First-principles data

r2SCAN-L gives Ti2AlC MAX phase [P63/mmc] (remark: the same as without the splitting, since it is a metal in r²SCAN-L) a highest phonon frequency as q → 0 including the nonanalytic term of 641 1/cm.

AM05 gives ReO3-type ScF3 a volume of 16.4 Å³ per atom. Experiment gives it a volume of 16.15 Å³/atom (300 K, diffraction).

r2SCAN gives 2-MnP4 a heat of formation of -0.34 eV per atom.

DD-r2SCANH with spin-orbit coupling gives spinel Sn3N4 [Fd-3m, #227] (at the r²SCAN equilibrium geometry) a theoretical minimum direct energy gap of 1.82 eV. When it is measured, the band gap is 1.55 eV (γ, spinel).

PBEsol, harmonic, on the crystal relaxed again in that gives skutterudite CoSb3 (remark: without LO-TO splitting) an ω_max(Γ) of 276 1/cm. Experiment gives CoSb3 (Im-3) a highest zone-centre phonon of 275 cm⁻¹ (skutterudite, infrared-active Fu mode, far-infrared reflection).

r2SCAN0 gives CsMnBr3 [P6_3/mmc, #194] a lattice constant a of 7.688 Å and a unit-cell edge length c of 6.518 Å. Experimentally, it has a = 7.618 Å (CsNiCl3 type).

PBEsol, Reuss's bound at 300 K, on the crystal relaxed again in that predicts that NaCl-type LiH has a bulk elastic modulus of 30 GPa. As measured, LiH (Fm-3m) has a bulk modulus of 32 GPa (polycrystal, 298 K, 7Li isotope, Voigt average of single-crystal constants, ultrasound).

HSE06 gives alpha-BeSO4 a lattice constant a of 4.565 Å and a unit-cell edge length c of 6.920 Å. Experimentally, BeSO4 (I-4) has a = 4.493, c = 6.894 Å (tetragonal).

PBE+D3 gives Zr2InC MAX phase a volume of 18.0 Å³ per atom.

HSE06 with spin-orbit coupling gives K4Ge(P2S6)2 [C2/c, #15] (r2SCAN+rVV10 optimized structure) a theoretical minimum direct energy gap of 3.22 eV.

rVV10 gives La2Hf2O7 pyrochlore a theoretical minimum direct energy gap of 4.19 eV.

SCAN predicts that alpha-Sc has a Sc spin magnetic moment m_s of 0.45 Bohr magnetons.

revPBE+D3 predicts that fluorite-type PbF2 has a zone-center transverse-optic mode frequency ω_TO of 98.6 1/cm. Experimentally, it has a zone-centre TO phonon of 102 cm⁻¹ (fluorite, 298 K).

optB88-vdW predicts that Na2MnGe2Se6 [I4/mcm, #140] has a volume of 26.3 Å³ per atom. In experiments on it, the volume is 26.19 Å³/atom (153 K, diffraction).

HSE06, corrected for spin-orbit coupling gives Ba2InSbSe5 [Cmc2_1, #36] a theoretical E_gap of 1.48 eV. As measured, it has a band gap of 1.92 eV (powder).

r2SCAN+rVV10 gives dolerophanite (Cu2O(SO4)) a Cu spin magnetic moment m_s of 0.65 Bohr magnetons. Measurements on it find an ordered moment of 0.86 μB (monoclinic dolerophanite, for Cu, 1.5 K, neutron powder diffraction).